Q: What does AM05 give for Pb2HgSTe2 (space group I4/mmm)?
A: The D(E) averaged from about 0.2 eV below to about 0.2 eV above E_F is 0.058 states/eV per atom.

Task: estimate the PBEsol result for Hf2VS2Se4 (space group P-3m1) (+1.6% uniaxial strain along [0001], other dimensions held).
Answer: net magnetization 0.12 μB/atom

Q: What does LDA give for carbon dioxide (space group Pbcn)?
A: The mean atomic volume is 11.8 Å^3/atom.
Experiment gives CO2 (Pa-3) a volume of 14.82 Å³/atom (150 K, diffraction).

Task: estimate the LDA result for La3Cu (space group Pnma) (+1.5% biaxial strain in the (001) plane).
Answer: D(E) averaged from about 0.4 eV below to about 0.4 eV above E_F 1.425 states/eV per atom